{"compound": "red copper oxide (Cu₂O)", "space_group": "Pn3̄m, no. 224", "system": "(111) surface, 12.2 Å film", "observed": "Cu2O (Pn-3m): electron affinity = 3.1 eV (approximate value)", "method": "DFT-HSE06", "electron affinity [eV]": 3.76}
{"compound": "Ge3SSeTe", "space_group": "Cm", "system": "(010) surface, 4.0 Å film", "method": "DFT-HSE06", "calculated smallest direct gap [eV]": 1.737}
{"compound": "L21 Ni₂ZnGe", "system": "neutral V_Ge center, 32-atom cell, from the pure elements", "method": "DFT (LDA)", "remark": "doubtful: it includes the strain energy of another functional's geometry", "formation energy [eV]": 1.90}
{"compound": "GaBN₂(112̄0) slab", "space_group": "P3m1, no. 156", "system": "7.2 Å film", "method": "vdW-DF-cx", "ionization potential [eV]": 5.23}
{"compound": "YScInN3", "system": "(010) film, about 7 Å thick (on the ordered crystal's own axes), with Lu for the outermost Y", "method": "LAK", "ionization potential [eV]": 4.27}
{"compound": "NbNiSi", "space_group": "F4̄3m, no. 216", "system": "Fe_Ni center, 1 in 8", "method": "rVV10", "remark": "doubtful: it includes the strain energy of another functional's geometry", "substitution energy [eV]": -1.08}
{"compound": "NiAg(112̄0) slab", "space_group": "P6̄m2, no. 187", "system": "8.1 Å film", "method": "DFT-r2SCAN", "mean distance to the nearest neighbour [Å]": 2.481, "distance between the film's outermost nuclei [Å]": 7.140, "shortest distance between two atoms [Å]": 2.324}
{"compound": "cadmium metaarsenate (CdAs₂O₆)", "space_group": "P3̄1m, no. 162", "system": "(112̄0) surface, 4.9 Å film", "method": "DFT-PBEsol", "mean distance to the nearest neighbour [Å]": 1.799, "distance between the film's outermost nuclei [Å]": 4.266, "shortest distance between two atoms [Å]": 1.683}
{"compound": "Sb₄STe₅", "space_group": "P1, no. 1", "system": "Cl_Te center (site 3 of 5), 1 in 15", "method": "r2SCAN+D4", "calculated gap between filled and empty levels [eV]": 0.000}
{"compound": "Sn3SiGe2O12", "space_group": "P2", "method": "optB88-vdW", "mean electron effective mass [electron masses]": 0.44}
{"compound": "rock-salt YN", "space_group": "Fm-3m", "system": "(110) surface, 20.8 Å film", "method": "PET-OMat-S+D3(BJ) (machine-learned potential)", "surface energy [J/m²]": 2.57}
{"compound": "C54 titanium disilicide", "space_group": "Fddd, no. 70", "observed": "a = 4.8, b = 8.268, c = 8.552 Å (diffraction, on the paper's own axes), density = 4 g/cm³ (orthorhombic)", "method": "DFT-PBEsol", "lattice constant a [Å]": 4.761, "lattice constant b [Å]": 8.181, "lattice constant c [Å]": 8.495, "density [g/cm³]": 4.177, "mean distance to the nearest neighbour [Å]": 2.522, "shortest distance between two atoms [Å]": 2.516}
{"compound": "PdTe2", "space_group": "Pa-3", "method": "HSEsol", "calculated gap between filled and empty levels [eV]": 0.023}
{"compound": "ZrTi2SnTe8", "space_group": "P2/m", "system": "sheet, 3 layers", "method": "PBE+D3(BJ)", "density of states within about 0.2 eV of the Fermi level [states/eV per atom]": 0.456}
{"compound": "cadmium monoxide (CdO)", "space_group": "Fm3̄m, no. 225", "system": "(001) surface, 14.1 Å film", "method": "BLYP", "remark": "doubtful", "work function [eV]": 4.73}
{"compound": "CdZnW₂O₈", "space_group": "P2, no. 3", "system": "neutral V_O center (site 2 of 4), 24-atom cell", "method": "HSE06@PBE", "calculated widest gap near the Fermi level [eV]": 2.394, "calculated gap between filled and empty levels [eV]": 2.394}
{"compound": "WTiO₄(100) slab", "space_group": "Imm2, no. 44", "system": "6.0 Å film", "method": "DFT-PBE", "calculated band gap [eV]": 0.00}
{"compound": "Co₄Cu(001) slab", "space_group": "Immm, no. 71", "system": "18.2 Å film", "method": "DFT-r2SCAN", "remark": "doubtful: it includes the strain energy of another functional's geometry", "surface energy [J/m²]": 2.69}
{"compound": "cubic rubidium hexabromostannate(IV)", "system": "Te_Br center, 16.7% Te", "method": "revPBE", "net spin moment of the cell [μB]": 1, "largest spin moment on one atom [μB]": 0.816}
{"compound": "Si2CGe", "space_group": "R3m", "method": "DFT-r2SCAN", "density of states within about 0.2 eV of the Fermi level [states/eV per atom]": 0.166}
{"compound": "FeB-type TiSi", "space_group": "Pnma", "method": "r2SCAN+rVV10", "density of states within about 0.2 eV of the Fermi level [states/eV per atom]": 0.275}
{"compound": "Li₂MnF₄", "space_group": "Cmmm, no. 65", "system": "neutral Mn_Li center, 28-atom cell", "method": "DFT-PBE", "net spin moment of the cell [μB]": 24, "largest spin moment on one atom [μB]": 4.917}
{"compound": "AlIn₂Ga₃As₆", "space_group": "Cm, no. 8", "method": "DFT-PBEsol", "highest zone-centre vibration of the computed cell [cm⁻¹]": 353.9, "energy of mixing from InGaAs2 and AlGaAs2 in the R3m structure [meV/atom]": -1.766}
{"compound": "Hf2TiSnO8", "space_group": "P2", "method": "DFT-r2SCAN", "formation energy [eV per atom]": -3.14}
{"compound": "In₂Ga₂PSb₃", "space_group": "Cm, no. 8", "method": "DFT-PBEsol", "density [g/cm³]": 5.460, "mean distance to the nearest neighbour [Å]": 2.575, "lattice constant a [Å]": 14.46, "lattice constant b [Å]": 4.329, "lattice constant c [Å]": 7.551, "β of the conventional cell [°]": 100.1}
{"compound": "CsRbSiBrI₅(010) slab", "space_group": "Imm2, no. 44", "system": "7.9 Å film", "method": "DFT-PBEsol", "calculated band gap [eV]": 0.67}
{"compound": "L10-ordered MnGa(110) slab", "system": "15.3 Å film", "method": "DFT-PBE", "density of states within about 0.2 eV of the Fermi level [states/eV per atom]": 0.590, "spin polarisation near the Fermi level [%]": -20.20, "largest spin moment on one atom [μB]": 3.152}
{"compound": "Cu₂SeTe", "space_group": "Pmm2, no. 25", "system": "Ga_Cu center (8-fold site), 1 in 16", "method": "PBE+D3(BJ)", "remark": "doubtful", "substitution energy [eV]": -0.48}
{"compound": "Ti₃IrSi₄", "space_group": "Pm, no. 6", "method": "DFT-r2SCAN", "lattice constant a [Å]": 4.915, "lattice constant b [Å]": 3.761, "lattice constant c [Å]": 6.219}
{"compound": "LaScSi2O7", "space_group": "C2", "system": "N substituting for O (site 3 of 4), 7.14% N", "method": "DFT-r2SCAN", "lattice constant a [Å]": 6.939, "lattice constant b [Å]": 8.882, "lattice constant c [Å]": 4.698, "mean distance from the doped site to its nearest neighbour [Å]": 1.704, "change in volume per atom [%]": 1.423}
{"compound": "orthorhombic zinc germanium dinitride(100) slab", "space_group": "Pna2₁, no. 33", "system": "10.9 Å film", "method": "revPBE+D3(BJ)", "ionization potential [eV]": 5.37}
{"compound": "Sn3Ge5", "space_group": "P-43m", "method": "DFT-PBEsol", "density [g/cm³]": 5.512, "mean distance to the nearest neighbour [Å]": 2.555, "lattice constant a [Å]": 6.006, "mean distance from Ge to its nearest neighbour [Å]": 2.508}